Simulation summary

At the GFN1-xTB (tight binding) level, cubic BP (under 10 GPa pressure) shows a calculated smallest direct gap of 3.230 eV. Measurements on BP (F-43m) find a smallest direct gap of 4.25 eV (film, photo- and electroreflectance).
At the HSE06@PBE level, GaBP₂ (space group P4̄m2) shows a calculated smallest direct gap of 1.421 eV.
At the DFT (LDA) level, BeZnS2 (space group P3m1) (-3% biaxial strain in the (0001) plane) shows a calculated smallest direct gap of 2.859 eV.
At the WC level, strontiofluorite (SrF₂) (-0.75% biaxial strain parallel to (110)) shows a calculated smallest direct gap of 7.090 eV.
At the PBE+D3 level, zinc-blende AlP (space group F4̄3m) (+1% biaxial strain parallel to (001)) shows a calculated smallest direct gap of 3.059 eV. Experiment gives unstrained AlP (zincblende, F-43m) a smallest direct gap of 3.63 eV (4 K, optical).
At the GW (G0W0@PBE) level, Al₂InSb₂As (space group I4̄m2) shows a calculated smallest direct gap of 1.019 eV.
At the HSE06@PBE level, HgAs₂O₆ (space group P3̄1m) shows a calculated smallest direct gap of 3.257 eV.
According to GW (G0W0@PBE), Al2PAs (space group P3m1) (-1.2% biaxial strain in the (11-20) plane) has a calculated smallest direct gap of 2.573 eV.